Calculated properties

La3PbN [Pm-3m] by linear response in r²SCAN -> electron-phonon mass enhancement parameter λ at the r2SCAN level 0.62
Li2NiO3 [C2/m, monoclinic] by r²SCAN+U, harmonic -> minimum Γ-point optical phonon frequency using r2SCAN with a Hubbard U correction (imaginary modes negative) 218 cm-1, highest Γ-point phonon frequency without LO-TO splitting (r2SCAN+U) 651 cm-1, wavenumber of the softest cell-doubling mode from r²SCAN+U (negative when imaginary) 96 cm-1, lowest phonon frequency ω_min in r2SCAN+U (negative if imaginary, otherwise set to 0) 0 cm-1, maximum phonon frequency (r2SCAN+U) 697 cm-1, average vibrational frequency from r2SCAN with a Hubbard U correction 430 cm-1
LaTc2Si2 [I4/mmm] by DFT-r2SCAN -> calculated density 7.04 g cm⁻³, energy relative to competing phases 14 meV atom⁻¹, Fermi-level density of states 0.78 per eV per atom
BaMg4Ge2 [P42/mnm] by DFT-r2SCAN -> formation energy -0.38 eV/atom
D022 tantalum trialuminide [I4/mmm, tetragonal] by DFT-r2SCAN -> formation energy -0.37 eV/atom [observed: formation enthalpy = -26.1 kcal/mol (298 K)]
Sn(NH3)F2 [Cm, monoclinic] by the Bethe-Salpeter equation (on r²SCAN's bands) -> S1 exciton binding energy (BSE) 1.178 eV, energy of the first bright exciton relative to the lowest singlet exciton 0.000 meV, first bright exciton's total oscillator strength 3.33 per nm³, lowest bright exciton oscillator strength for optimally polarised light 10.0 per nm³, ΔEST 1462.0 meV
ScZr2C [P63/mmc, hexagonal] by DFT-r2SCAN -> largest atomic magnetic moment 0.44 μ_B, μ_0M_s 0.00 T, absolute spin polarisation at the Fermi level 0.0 %, energy of the lowest non-ferromagnetic order relative to the ferromagnetic state -5.9 meV per magnetic atom
Yb3AuIn3Ge2 [P-62m, hexagonal] by PBEsol, at 300 K with vibrations -> finite-temperature volume V at room temperature (DFT-PBEsol, vibrations included) 22.51 A^3/atom [observed: volume = 22.77 Å³/atom (293 K, diffraction)]
CsClF4 [C2/m] by DFT-HSE06 -> static εr 10.0
double perovskite La2FeCrO6 [R-3, rhombohedral] by r²SCAN+U, averaged at 300 K -> average hole effective mass 4.45 m0
Sr(OCN)2 [Fdd2, orthorhombic] by at 0 K, r²SCAN -> maximum clamped Pockels coefficient r^S 1.52 pm/V, maximum n³r (clamped) 6.0 pm/V, n³r^S/ε in the optimum orientation (ε ∥ applied field) 1.09 pm/V
Y3P2Se [Immm] by DFT-r2SCAN -> average volume per atom 23.2 A^3/atom
SbAsTe3 [P3m1, trigonal] by DFT-r2SCAN -> conduction-band density of states effective mass 0.56 m0, r2SCAN conduction-band effective mass in the lightest direction 0.11 m0, largest principal electron effective mass (r²SCAN) 0.21 m0, energy of the next band above the CBM at the same k-point, relative to the CBM 0.46 eV, m*_DOS,h 0.52 m0, smallest principal effective mass of holes 0.24 m0
SrMg5As4 [P2/m] by r²SCAN+rVV10 -> average volume per atom 23.0 A^3/atom
La2SiH2 [P-3m1, trigonal] by DFT-r2SCAN -> average volume per atom 22.2 A^3/atom
AuRhS2 [R-3m, rhombohedral] by DFT-r2SCAN -> calculated smallest direct band-gap energy Eg,dir 1.38 eV
LuTe2 [P4/nmm, tetragonal] by r²SCAN+rVV10 -> calculated density 8.56 g cm⁻³, energy relative to competing phases 111 meV atom⁻¹, cohesive energy 4.38 eV/atom, Fermi-level density of states 0.15 per eV per atom
Li2PdSn2 [P-3m1, trigonal], wavelength: 633, thickness: 10 by DFT-PBEsol -> smallest eigenvalue of the plasma frequency tensor 3.35 eV, principal plasma energy ratio ħω_p,mid/ħω_p,max 1, spectral reflectance at 633 nm 58 %, plasmonic FOM (−Re ε/Im ε) at 633 nm 0.76, CIE L* 73, color coordinate a* 9
K2LuZn3Ge3 [P3m1] by DFT-r2SCAN -> intermediate-to-minimum plasma frequency ratio 12.4
ZnGeTeO6 [P312] by a calculation of effective masses (r²SCAN on HSE06's structure, without spin-orbit coupling) -> smallest principal effective mass of holes 1.61 m0, mh* along the heaviest direction 14.68 m0, splitting between the top two valence bands at the VBM 0.39 eV, minimum interband spacing to the next-higher band over near-edge electron states 3.81 eV, closest approach in energy of the top valence band to the next lower band around the VBM 0.10 eV
monoclinic lanthanum tantalate [P21/c, monoclinic] by r²SCAN, harmonic -> frequency of the lowest-lying optic mode at the Brillouin-zone centre (r²SCAN, imaginary taken as negative) 31 cm-1, largest vibrational wavenumber at the Brillouin-zone centre (r2SCAN, LO shift omitted) 866 cm-1, ω_min at cell-doubling q-points (r2SCAN, negative if imaginary) 24 cm-1, r2SCAN imaginary soft-mode frequency (most negative value, 0 if none) 0 cm-1, highest r2SCAN phonon frequency 867 cm-1, first moment of the normalized r2SCAN phonon density of states 333 cm-1 [observed: highest zone-centre phonon = 832 cm⁻¹ (polycrystal, 97.5% dense, infrared reflectivity fit)]
Mg3AsP [R-3, rhombohedral] by r²SCAN+rVV10 -> calculated Eg 1.48 eV
KAuI2 [C2/m] by r²SCAN+rVV10 -> calculated smallest direct band-gap energy Eg,dir 3.27 eV
AcPdBi [P63mc, hexagonal] by DFT-PBEsol -> net spin moment 0.00 μB per atom
CaSnGeO5 [C2/c, monoclinic] by DFT-HSE06 -> calculated smallest direct band-gap energy Eg,dir 4.54 eV, calculated density 5.00 g cm⁻³, energy relative to competing phases -16 meV atom⁻¹
Ga4Al2O9 [C2/m, monoclinic] by an optimally tuned hybrid with spin-orbit coupling -> calculated Eg 5.85 eV
Na2CuP [Cmcm, orthorhombic] by DFT-r2SCAN -> calculated density 3.01 g cm⁻³, energy relative to competing phases -37 meV atom⁻¹, cohesive energy 2.83 eV/atom
ramsdellite titanium dioxide [Pnma, orthorhombic] by DFT-r2SCAN (remark: without LO-TO splitting) -> highest Γ-point phonon frequency 864 cm-1 [observed: TiO2 (rutile, P42/mnm): highest zone-centre phonon = 826 cm⁻¹ (Raman)]
α-lithium oxide by DFT-PBEsol -> calculated Eg 4.88 eV [observed: optical gap = 6.6 eV (optical absorption)]
Au2O(SeO3)2 [Pba2, orthorhombic] by DFT-r2SCAN -> net spin moment 0.00 μB per atom
BaOs4Sb12 skutterudite by a learned potential, quasi-harmonic to first order, on a structure that the potential relaxed and DFT didn't -> MLIP-predicted CLTE at room temperature, averaged over the three axes 7.5 ppm/°C, MLIP-predicted mean CLTE, 300 K to 1000 K 7.8 ppm/°C, MLIP-predicted mode-averaged Gruneisen parameter at room temperature 1.48, thermal pressure coefficient at room temperature from a machine-learning potential 2.45 MPa/K, linear thermal expansion coefficient along the a axis at room temperature from a machine-learning potential 7.5 ppm/°C, coefficient of thermal expansion in the b direction at room temperature calculated with a machine learning interatomic potential 7.5 ppm/°C
BaC4O4 [I4/mcm] by r²SCAN+rVV10 -> lowest optical phonon frequency 77 cm-1, ω_max(Γ) with LO–TO splitting 1823 cm-1, total width of the hyperbolic bands 208 cm-1, frequency of the softest polar mode 118 cm-1